Calculated properties

Q: What does GGA-PBEsol give for orthorhombic ordered FeAs0.5Sb0.5 [#38]?
A: The largest As–ligand distance in the first coordination shell is 2.454 Å.

Q: What does HSE give for Sc2ZrN2S2 [P-6m2] (on the lattice of Lu2ZrN2S2)?
A: The computed bandgap energy is 1.42 eV.

Q: What does AIREBO (force field) give for diamond (C) (biaxially strained by +0.75% in the (111) plane)?
A: The strain energy per atom is 2.715 meV/atom and the mean in-plane stress σ∥ (positive = tensile) is 10.10 GPa.

Experiment gives unstrained BaTiO3 (tetragonal, P4mm) a smallest direct gap of 3.13 eV (single crystal, 298 K, from k^2 extrapolation, optical absorption edge).
Task: estimate the GW (G0W0@PBE) result for BaTiO3 [Amm2] (-1% biaxial strain in the (010) plane).
Answer: computed min. direct gap 4.006 eV

Q: What does DFT-LDA give for trigonal NaAgCl2 [#164]?
A: The volume per atom is 20.1 Å³/atom.

Q: What does WC give for monoclinic ordered Ge0.5Si0.5O2 [#4] (+1.5% uniaxial strain parallel to [100])?
A: The computed bandgap energy is 4.52 eV.

Q: What does GGA-PBE give for InGaPAs [Cm] (-1.5% biaxial strain in the (001) plane)?
A: The lattice parameter a is 13.49 Å, the lattice parameter b is 4.064 Å, the lattice parameter c is 7.249 Å, the ρ is 4.917 g/cm^3, the nearest-neighbor distance averaged over all atoms is 2.456 Å and the shortest center-to-vertex distance in the As coordination polyhedron is 2.451 Å.

Task: estimate the GGA-PBEsol result for monoclinic WTiSi2 [#6] (-0.8% uniaxial strain parallel to [100]).
Answer: largest Si–ligand distance in the first coordination shell 2.667 Å and mean strain normal to the load axis 0.222 %

Experiment gives Li2O (Fm-3m) at ambient pressure a volume of 8.22 Å³/atom (diffraction).
Task: estimate the r²SCAN result for Li2O [Fm-3m] (at 4 GPa).
Answer: volume per atom 7.7 Å³/atom

Task: estimate the PBE+D3(BJ) result for wurtzite ZnTe (biaxially strained by +1.5% in the (0001) plane).
Answer: strain energy per atom 3.031 meV/atom and mean in-plane stress σ∥ (positive = tensile) 1.517 GPa

Task: estimate the GGA-PBEsol result for SnPb3Se3Te [Pm] (remark: doubtful: it includes the strain energy of another functional's geometry).
Answer: E_f -0.42 eV/atom

Q: What does GGA-PBEsol give for hexagonal AuAg [#194] (at the lattice parameters of AuSn)?
A: The electronic DOS in a window of about ±0.2 eV centered on the Fermi energy is 0.305 states/eV per atom and the Fermi velocity averaged over the Fermi surface is 8.335 10⁵ m/s.

As measured, BiFeO3 (R3c) has a volume of 12.47 Å³/atom (295 K, diffraction).
Q: What does revPBE give for beta-BiFeO3?
A: The volume per atom is 12.6 Å³/atom.

Task: estimate the PET-OMAD-S+D3(BJ) (machine-learned potential) result for InGaSeTe [R3m].
Answer: E_f -0.34 eV/atom

Task: estimate the GGA-PBEsol result for hexagonal ordered NbSe0.5S0.5 [#187].
Answer: lowest Γ-point phonon frequency excluding acoustic modes (imaginary reported as negative) 150.3 1/cm

Task: estimate the MACE-MPA-0+D3(BJ) (machine-learned potential) result for cubic ordered Sc0.25In0.75N [#221] (biaxially strained by -4.5% in the (001) plane) (remark: without LO-TO splitting).
Answer: highest Γ-point phonon frequency 572 1/cm